Computed values

Within PBEsol, the (100) surface plane of monoclinic HfTiO4 (hafnium titanate) in P2_1 (4.9 Å film) is found to have an ionization potential of 7.37 eV.

tetragonal Co1 Ni1 Si4 in P4/mmm was studied in rVV10 (remark: doubtful: it includes the strain energy of another functional's geometry), where its formation energy equals -0.31 eV/atom.

trigonal C2 Na2 Pd1 in P-3m1 was studied in r²SCAN, where its lattice constant a equals 4.432 Å and its lattice constant c equals 5.244 Å. In experiments on it, a = 4.464 Å (powder diffraction).

A 2D sheet of monoclinic Bi1 Sb5 Te9 in Cm (2 layers) was studied in PBE+D3(BJ), where its electron affinity equals 4.31 eV.

Within PBEsol, a film with its surfaces parallel to the (0001) planes of Si3N4 (trisilicon tetranitride) (about 7 Å thick, with Sb for the outermost N) is found to have a computed band gap of 1.52 eV.

A neutral N interstitial in Nb in Im-3m (32-atom cell) was studied in PBE, where its largest shift of a host atom equals 0.393 Å.

A neutral lithium monovacancy (V_Li) in hexagonal Ga4 Li1 Y1 in P-6m2 (36-atom cell, from the pure elements) was studied in MACE-MPA-0 (machine-learned potential), where its formation energy equals 1.14 eV.

Within vdW-DF-cx, neutral interstitial hydrogen (H_i) in trigonal C1 Hf1 N1 Zr1 in P3m1 (36-atom cell) is found to have a density of states within about 0.4 eV of the Fermi level of 0.292 states/eV per atom.

The (100) surface plane of beta-NaFeO2-type zinc germanium dinitride (11.0 Å film) was studied in PBE, where its ionization potential equals 5.48 eV.

rhombohedral As1 Bi1 Se1 Te2 in R3m was studied in PET-OMAD-S+D3(BJ) (machine-learned potential), where its volume equals 26.7 Å³/atom.

ordered chalcopyrite zinc tin diphosphide was studied in HSE06@PBE, where its computed smallest direct gap equals 1.787 eV. In experiments on it, the band gap is 1.45 eV (chalcopyrite).

The (11-20) surface plane of rhombohedral Ge1 S1 Sn1 Te1 in R3m (8.2 Å film) was studied in LDA, where its ionization potential equals 4.91 eV.

tetragonal Cu5 Lu1 in I-4m2 (under -2% of biaxial strain in the (001) plane) was studied in PBEsol, where its density of states within about 0.4 eV of the Fermi level equals 0.463 states/eV per atom.

A neutral germanium monovacancy (V_Ge) (site 1 of 4) in trigonal C1 Ge2 Si3 in P3m1 (36-atom cell) was studied in PBE, where its mean outward shift of the defect site's first shell of neighbours equals -0.511 Å and its largest shift of a host atom equals 0.538 Å.

Within rev-vdW-DF2, a 2D sheet of tetragonal Li1 O2 Sb1 in P4mm (4 layers) is found to have a mean distance to the nearest neighbour of 1.995 Å, a height between the outermost atoms of 14.26 Å and a mean spacing of the layers of 4.262 Å.

Within PET-MAD-S 1.6 (machine-learned potential), the (001) surface plane of orthorhombic N5 Ti4 Zr1 in Immm (15.3 Å film) is found to have a surface energy of 3.01 J/m2.

A 2D sheet of monoclinic Cl4 Mn1 Zn1 in C2/m (1 layer) was studied in rVV10, where its electron effective mass equals 0.91 m_e.

Within LDA, the (11-20) surface plane of trigonal LaYO3 (lanthanum yttriate) in P-3m1 (7.5 Å film) is found to have a computed smallest direct gap of 2.834 eV.

Within PET-MAD-S 1.6 (machine-learned potential), the (0001) surface of AuAg3 in P63/mmc (4.7 Å film) is found to have a surface energy of 0.89 J/m2.

Mg6Al3BS12 in Pm was studied in PBE, where its volume equals 20.3 Å³/atom.

A film with its surfaces parallel to the (11-20) planes of Sb (elemental antimony) (about 9 Å thick) was studied in PBE, where its lattice constant a equals 4.589 Å, its lattice constant b equals 7.581 Å, its mean distance to the nearest neighbour equals 2.899 Å and its height between the outermost atoms equals 6.349 Å.

Within LDA, the (311) surface plane of fcc copper (10.8 Å film) (remark: doubtful: it includes the strain energy of another functional's geometry) is found to have a surface energy of 2.10 J/m2. In experiments on Cu (Fm-3m), the mean surface energy is 1.65 J/m².

Within PET-OMat-S (machine-learned potential), CoPdSi2 in P21/m is found to have a volume of 13.4 Å³/atom.

A substitutional gallium impurity at the silicon site (Ga_Si) in orthorhombic Si2N2O (disilicon dinitride oxide) in Cmc2_1 (12.5% Ga) was studied in LDA (remark: doubtful), where its net spin moment of the cell equals 0.000 μB and its largest spin moment on one atom equals 0.000 μB.

A neutral gallium antisite on the yttrium site (Ga_Y) in monoclinic Ga1 In2 N4 Y1 in Cm (32-atom cell) was studied in HSEsol, where its computed widest gap near the Fermi level equals 1.376 eV and its computed gap between filled and empty levels equals 1.376 eV.

Within PBEsol, Hf3P2S3 in P-62m (remark: doubtful: the cell is unstable against strain in DFT) is found to have an elastic constant C11 of 251.6 GPa, an elastic constant C12 of 110.8 GPa, an elastic constant C13 of 40.04 GPa, an elastic constant C33 of 156.7 GPa and an elastic constant C44 of -117.4 GPa.

A neutral silicon monovacancy (V_Si) (next to 3 Co and 6 Ti) in trigonal Co1 Si1 Ti1 in P31m (27-atom cell, from the pure elements) was studied in PBEsol (remark: doubtful: it includes the strain energy of another functional's geometry), where its formation energy equals 3.70 eV.

monoclinic Mo1 S3 Se1 W1 in Cm was studied in PBE+D3(BJ), where its computed band gap equals 0.80 eV.

Within PBE+D3(BJ), a 2D sheet of rhombohedral Ga2 S1 Se1 in R3m (2 layers) is found to have an electron effective mass of 0.18 m_e.

Within PBEsol, the (101) surface plane of ThCr2Si2-type BaZn2P2 (3.8 Å film) is found to have an ionization potential of 4.12 eV. Experimentally, BaZn2P2 (I4/mmm) has an ionisation energy of 4.9 eV (powder, photoelectron yield spectroscopy).

rhombohedral Bi1 Sb1 Se4 Sn1 in R3m was studied in r²SCAN+rVV10 (remark: doubtful: the gap is so narrow that the bands may be inverted), where its hole mass (harmonic mean over directions) equals 0.170 m_e.

Within PBE+D3(BJ), a substitutional nitrogen impurity at the oxygen site (N_O) (next to 3 Sn) in trigonal Hf1 O4 Sn1 in P-3m1 (1 in 16) is found to have a lattice constant a of 3.236 Å, a lattice constant c of 9.127 Å, a mean distance from the doped site to its 3 nearest neighbours of 2.130 Å and a change in volume per atom of -0.041 %.